Simulation summary

Calculations on the AlCdCuS$_{3}$(010) surface in Cm, no. 8 (d$_{slab}$ = 5.7 Å) with PBEsol yield a surface formation energy of 0.54 J m-2.

Calculations on the (100) surface of AgZnPO$_{4}$ (silver zinc phosphate) in I$\bar{4}$, no. 82 (d$_{slab}$ = 7.7 Å) with HSE06 yield an E$_{vac}$ − E$_{CBM}$ of 4.10 eV.

Calculations on the PtCo(10$\bar{1}$0) surface in P$\bar{3}$m1, no. 164 (d$_{slab}$ = 6.9 Å) with PBEsol+DMFT (remark: doubtful: the cells may differ in a second way, such as a distortion that only some of them made, so their differences needn't come from the stated change) yield a largest lasting magnetic moment of any d shell in the paramagnetic regime of 1.602 Bohr magnetons, a maximum short-time (τ = 0) d-shell moment of 1.909 Bohr magnetons and a QP mass enhancement of 3.159.

With EAM (force field), we obtain for AlAu$_{3}$Ni$_{4}$ in Fmmm, no. 69 an atomic volume of 14.1 Å³/atom.

With LDA, we obtain for a neutral F vacancy (site 3 of 6) in a sheet of ZnBi2F12 (30-atom cell) (remark: doubtful) an E$_{vac}$ − E$_{F}$ of 8.92 eV.

Calculations on MgCaSb$_{2}$ in Pmmn, no. 59 with PBEsol yield a calculated ε(lowest unoccupied) − ε(highest occupied) of 0.000 eV.

Calculations on the Ni$_{2}$PtCo$_{3}$(001) surface in I4$_{1}$/amd, no. 141 (d$_{slab}$ = 15.8 Å) with r2SCAN yield an E$_{vac}$ − E$_{F}$ of 4.59 eV.

With PBEsol, we obtain for ZnBaSe$_{2}$ in P4$_{2}$/m, no. 84 a lattice parameter a of 7.190 Å, a lattice constant c of 5.284 Å, a ρ$_{calc}$ of 4.384 g/cc, an avg. NN distance r$_{NN}$ of 2.666 Å and a mean bond length at the Se site for 2-fold coordination of 2.487 Å.

With optB86b-vdW+SOC, we obtain for the (100) surface of Mn5Ge in Cmmm (3.7 Å film) (remark: doubtful: it includes the strain energy of another functional's geometry) a surface formation energy of 2.74 J m-2.

With r2SCAN+rVV10, we obtain for the (111) surface of vacancy-ordered double perovskite Rb2ZrCl6 in Fm-3m (5.8 Å film) an E$_{vac}$ − E$_{CBM}$ of 3.11 eV.

With LDA, we obtain for In substituting for Si in Co2AlSi2 in P-3m1 (1 in 18) (remark: doubtful: it includes the strain energy of another functional's geometry) a substitutional energy of 1.87 eV.

Calculations on a 2D slab of SnGeSTe in Pm, no. 6 (2 ML) with r2SCAN+rVV10 yield a calculated E$_{g}$^dir of 0.785 eV.

Calculations on a neutral gold vacancy defect (Vac$_{Au}$) (next to 1 F) in Au$_{4}$FBr$_{3}$ in Cmm2, no. 35 (calculated in a cell of 32 atoms) with rev-vdW-DF2 yield a calculated largest energy gap near the Fermi level of 1.260 eV and a calculated ε(lowest unoccupied) − ε(highest occupied) of 0.000 eV.

Calculations on a silicon dopant on a germanium site (Si$_{Ge}$) in Ni$_{2}$YGeP in I4mm, no. 107 (1-in-5 replacement) with MACE-MPA-0 (machine-learned potential) yield a substitutional energy of -0.40 eV.

Calculations on a neutral zirconium vacancy defect (Vac$_{Zr}$) in GaZnZr$_{4}$ in P4/mcc, no. 124 (24-atom host supercell, chemical potentials taken from the elemental phases) with PBEsol yield an energy of formation of 3.27 eV.

Calculations on the (110) surface of zinc-blende BePo in F-43m (6.2 Å film) with HISS+SOC yield a valence band maximum below the vacuum level of 5.05 eV.

Calculations on the Al$_{3}$CuAg$_{3}$(110) surface in I4mm, no. 107 (d$_{slab}$ = 4.2 Å) with r2SCAN+rVV10 yield an E$_{vac}$ − E$_{F}$ of 4.33 eV.

With HSEsol, we obtain for a carbon dopant on a nitrogen site (C$_{N}$) (next to 5 Hf and 1 Ti) in TiHf$_{2}$N$_{3}$ in P2$_{1}$/m, no. 11 (1-in-12 replacement) an average DOS within approximately ±0.4 eV of the Fermi level of 0.287 states/eV per atom.

Calculations on a neutral magnesium vacancy defect (Vac$_{Mg}$) (site 2 of 3) in Cd$_{3}$Mg$_{3}$S$_{2}$Se$_{4}$ in Cm, no. 8 (36-atom host supercell, chemical potentials taken from the elemental phases) with r2SCAN yield an energy of formation of 5.83 eV.

Calculations on the RbCO$_{2}$(010) surface in Pbam, no. 55 (d$_{slab}$ = 11.3 Å) with sX-LDA (remark: doubtful) yield an E$_{vac}$ − E$_{F}$ of 4.19 eV.

Calculations on Ir2HgO6 in P-31m with HSE06 yield a maximum local spin moment of 1.038 Bohr magnetons.

Calculations on a thin film exposing the (001) face of Mo$_{2}$Nb$_{2}$Zr (around 9 Å in thickness, indices relative to the ordered structure's axes) with LDA yield an E$_{vac}$ − E$_{F}$ of 4.68 eV.

With M06-SX, we obtain for Ge substituting for Zn in InGaZnO4 in R3m (1 in 4) a calculated largest energy gap near the Fermi level of 1.901 eV and a calculated ε(lowest unoccupied) − ε(highest occupied) of 1.484 eV. In the lab, undoped InGaZnO4 (R-3m) shows a band gap of 3.27 eV (powder, optical gap).

With r2SCAN, we obtain for a (001) film of NiAu2Zn2 (about 11 Å thick (on the ordered crystal's own axes)) an average DOS within approximately ±0.2 eV of the Fermi level of 0.428 states/eV per atom.